Calculated properties

According to DFT-r2SCAN, Cu<sub>2</sub>HgZrSe<sub>2</sub>Te<sub>2</sub> (space group Fmm2, #42) (-1% isotropic strain within the (100) plane) has a longest distance from Se to its first shell of neighbours of 2.737 Å and a strain normal to the (100) plane of 1.105 %. According to DFT-PBEsol, LuTaAs2 (space group P63/mmc) has a volume of 19.3 Å³/atom. According to DFT-r2SCAN, Pb<sub>3</sub>HgSTe<sub>3</sub> (space group Amm2, #38) has a density of 7.714 g/cm³, a mean distance to the nearest neighbour of 2.854 Å, a lattice constant a of 4.542 Å, a lattice constant b of 12.05 Å, a lattice constant c of 9.731 Å and a mean distance from the Hg site to its 4 nearest neighbours of 2.884 Å. As measured, LiSrSb (Pnma) has a volume of 27.29 Å³/atom (diffraction). According to DFT-r2SCAN, LiSrSb (space group P4/nmm, #129) has a volume of 27.9 Å³/atom. At the DFT-HSE06 level, ordered Sn<sub>0.5</sub>Ge<sub>0.3</sub>Si<sub>0.2</sub> (space group Cm, #8) shows a calculated smallest direct gap of 0.422 eV and a hole mass (harmonic mean over directions) of 0.055 m_e. At the DFT-r2SCAN level, ZrTi<sub>2</sub>Ru (space group P4mm, #99) shows a resistivity at 300 K of 71.3 μΩ cm. In the lab, CdSe (hexagonal, P63mc) shows a band gap of 1.7 eV. According to DSH+SOC, CdSe (space group P42/mnm) has a calculated band gap of 2.01 eV. According to DFT-HSE06, Ta<sub>2</sub>MoPd (space group P4/mmm, #123) has an elastic Debye temperature of 305.9 K.